formula	symmetry	case	method	remark	result	observed
CoO$_4$P	Cc	-	r²SCAN+U	-	magnetic moment 0.00 μB per atom	-
VPN3	C2/c	-	r2SCAN	-	density 4.33 g/cm³; energy above competing phases 45 meV/atom; cohesive energy 5.21 eV/atom; states at Fermi level 0.20 per eV per atom	-
ClNa$_3$O	Pm-3m	-	HSE06	-	computed least direct gap 3.58 eV	-
Bi$_2$Rb$_2$Se$_6$Zr	P-31m	-	r²SCAN+rVV10	-	magnetic moment 0.00 μB per atom	-
GeNa$_4$Se$_4$	P-42$_1$c	-	PBE	-	formation energy -0.90 eV per atom	-
Li2PtS2	Immm	-	DD-r²SCANH with spin-orbit coupling	-	computed band gap 2.32 eV	-
Pb2InCl5	Amm2	-	HSEsol	-	computed least direct gap 2.83 eV; density 5.01 g/cm³; energy above competing phases 75 meV/atom	-
Al$_2$CoNi$_2$Zn	P4/mmm	-	r2SCAN	-	bulk modulus 179 GPa	-
Ba2CdWO6	R-3	-	HSE06	-	formation energy -2.42 eV per atom	-
Cs$_2$Hg$_6$Te$_7$	P4$_2$nm	-	r²SCAN+rVV10	the crystal is unstable	energy given off on taking up O2 3.96 eV per molecule	-
Pb2LuNbO6	R3	compare: mixture	PBEsol against the same mixture	-	energy in PBEsol above the mixture of its competing phases 19 meV per atom	-
AuCsO$_2$	C2/c	-	r²SCANh	-	computed band gap 3.03 eV	-
GeMnRuV	F-43m	-	r2SCAN	-	volume 12.5 Å³ per atom	-
inverse spinel CuFe2O4	Imma	-	HSE06	-	largest atomic moment 3.95 μB; magnetisation 0.16 T	CuFe2O4 (phase not stated): saturation magnetisation = 0.17 T (saturation)
AlB$_2$	R3m	-	PBE	-	magnetic moment 0.00 μB per atom	-
KNiO$_6$Sn$_2$	C2/m	-	r2SCAN	the magnetic order is undecided	magnetic moment 0.10 μB per atom	-
RbTaO3	Cmcm	-	r2SCAN	-	computed least direct gap 3.27 eV	-
BBe$_6$C$_2$Ni	I4/mmm	treated as non-magnetic	r2SCAN	-	shear modulus 174 GPa; Young's modulus 404 GPa	-
MoTe$_2$Ti$_2$	I4/mmm	-	r²SCAN+rVV10	-	volume 21.2 Å³ per atom	-
ordered Cs$_{0.5}$Rb$_{0.5}$ScCl$_3$	P6$_3$/mmc	-	r²SCAN+rVV10	-	volume 27.0 Å³ per atom	-
Mo2B	I4/m	no spin	PBE	-	volume 12.3 Å³ per atom	Mo2B (I4/mcm): volume = 12.15 Å³/atom (diffraction)
HoPt4Au2Tl	I4/mmm	-	vdW-DF3-opt2	-	volume 17.5 Å³ per atom	-
AgBiSe$_2$	P2$_1$/m	-	HSE06	-	computed least direct gap 1.15 eV	-
O$_3$V$_2$	C2/m	-	r²SCAN+U	-	volume 13.6 Å³ per atom	O3V2 (R-3c): volume = 9.86 Å³/atom (diffraction)